Computed values

compound	space group	case	theory	result	experimental value
LaPt2In	Amm2	-	r²SCAN	field gradient Vzz (La) -2.68 ×10²¹ V/m²; field gradient's asymmetry (La) 0.82; quadrupole coupling size (La) 13.3 MHz; highest NQR line (La) 2.65 MHz; field gradient Vzz (In) -6.61 ×10²¹ V/m²; field gradient's asymmetry (In) 0.99	-
NbLa₃O₄S₃	Pna2₁, No. 33	-	r2SCAN with spin–orbit coupling	valence spin splitting 0.00 meV; valence spin splitting coefficient α 0.08 eV Å; conduction spin splitting 0.00 meV	-
Ba₄AsTe₂Cl	P2/m, No. 10	-	r2SCAN+rVV10	nearest neighbours (Ba–As) 3.25 Å; nearest neighbours (Ba–Cl) 3.35 Å; nearest neighbours (Ba–Te) 3.42 Å	-
SnCa₂S₃	Immm, No. 71	-	r²SCAN	computed least direct gap with spin-orbit coupling 1.62 eV	-
Ti4ON	I41md	-	r²SCAN	absorption of a small sphere in water (400 to 700 nm) 15 μm²/μm³; absorption of a small sphere in water (700 to 1350 nm) 5.8 μm²/μm³	-
Rh₃MnLa₂Sb₄	P4̄m2, No. 115	121Sb Mössbauer spectrum	r²SCAN	mean isomer shift against InSb 1.76 mm/s	-
Gd2Re3B6	C2/c	-	r²SCAN	states at Fermi level with spin-orbit coupling 0.37 per eV per atom	-
LiSb₃O₈	P2₁/c, No. 14	-	r²SCAN	nearest neighbours (Sb–O) 1.94 Å; nearest neighbours (Li–O) 2.02 Å	-
RuMnAs	P6̄2m, No. 189	-	r²SCAN	plasma frequency 2.89 eV; rms Fermi velocity 4.93 ×10⁵ m/s; resistivity times mean free path 29.7 ×10⁻¹⁶ Ω m²; lowest plasma frequency 2.10 eV; highest plasma frequency 4.04 eV; resistivity times mean free path along best axis 15.1 ×10⁻¹⁶ Ω m²	-
AuCuPd₄	P4/mmm, No. 123	-	HSE06	computed band gap 0.00 eV	-
Pa2H5	Ibam	-	r²SCAN	electrons per atom (filled shells, Pa 6d) 2.8; band centre from the Fermi level (filled shells, Pa 6d) -3.78 eV; electrons per atom (filled shells, Pa 5f) 1.7; band centre from the Fermi level (filled shells, Pa 5f) -1.35 eV; electrons per atom (filled shells, H 1s) 0.9; band centre from the Fermi level (filled shells, H 1s) -5.36 eV	-
C₁₁H₁₆ClN₅O₂	Cc, No. 9	-	r2SCAN+rVV10	elastic constant (C11) 37.9 GPa; elastic constant (C12) 7.2 GPa; elastic constant (C13) 9.0 GPa; elastic constant (C22) 17.9 GPa; elastic constant (C23) 10.5 GPa; elastic constant (C33) 19.8 GPa	-
Fe₂SeS₃	Pm, No. 6	-	r²SCAN	electrons per atom (filled shells, Fe 3d) 6.9; band centre from the valence band top (filled shells, Fe 3d) -1.49 eV; electrons per atom (filled shells, Se 4p) 4.2; band centre from the valence band top (filled shells, Se 4p) -4.49 eV; electrons per atom (filled shells, S 3p) 4.3; band centre from the valence band top (filled shells, S 3p) -4.65 eV	-
AgAlSe₂ (silver aluminum selenide)	P4₂/m, No. 84	-	r2SCAN+rVV10 shifted to the HSE06 gap	refractive index at 589 nm (across c) 2.31; refractive index at 589 nm (along c) 2.37	AgAlSe2 (chalcopyrite, I-42d): refractive index 2.47
Ca2LaAg4	Immm	-	r²SCAN	reflectance (450 nm) 61 %; reflectance (550 nm) 63 %; reflectance (633 nm) 66 %; reflectance (650 nm) 67 %	-
C₄H₃KN₂O₂S	P2/c, No. 13	-	r2SCAN+rVV10	energy of formation -0.61 eV/atom	-
C₄H₈N₁₀O₆	P2₁/c, No. 14	-	r2SCAN+rVV10	electrons per atom (filled shells, C 2p) 1.9; band centre from the valence band top (filled shells, C 2p) -6.14 eV; electrons per atom (filled shells, H 1s) 0.4; band centre from the valence band top (filled shells, H 1s) -8.08 eV; electrons per atom (filled shells, O 2p) 4.6; band centre from the valence band top (filled shells, O 2p) -3.58 eV	-
PdRuTi₂	P4/mmm, No. 123	-	r²SCAN	quadrupole coupling size (Ru) 36.7 MHz; highest NQR line (Ru) 11.0 MHz; field gradient Vzz (Pd) -0.95 ×10²¹ V/m²; field gradient's asymmetry (Pd) 0.00; quadrupole coupling size (Pd) 15.2 MHz; highest NQR line (Pd) 4.55 MHz	-
IrScY	Pnma, No. 62	-	r²SCAN	elastic constant (C11) 140 GPa; elastic constant (C12) 78.9 GPa; elastic constant (C13) 67.1 GPa; elastic constant (C22) 128 GPa; elastic constant (C23) 87.1 GPa; elastic constant (C33) 120 GPa	-
Ni	R-3m	-	r²SCAN	volume 10.6 Å³/atom	Ni (Fm-3m): volume 10.94 Å³/atom (diffraction)
GaAg₅Pd₆	Immm, No. 71	-	r²SCAN	field gradient Vzz (Ga) 1.60 ×10²¹ V/m²; field gradient's asymmetry (Ga) 0.12; quadrupole coupling size (Ga) 6.64 MHz; highest NQR line (Ga) 3.33 MHz	-
WTa₁₅	Pm3̄m, No. 221	-	r²SCAN	elastic constant (C11) 285 GPa; elastic constant (C12) 169 GPa; elastic constant (C44) 75.2 GPa	-
Pd₅LaAs₂	Immm, No. 71	-	r²SCAN	shear modulus 25.4 GPa; Young's modulus 71.5 GPa; Poisson ratio 0.41; density 9.47 g/cm³; hydrostatic bulk modulus 131 GPa; universal anisotropy index 5.0	-
Pt₃La₂Si	Pmm2, No. 25	-	r²SCAN	interband ε2 (3 eV) 13; interband ε2 (5 eV) 7.7	-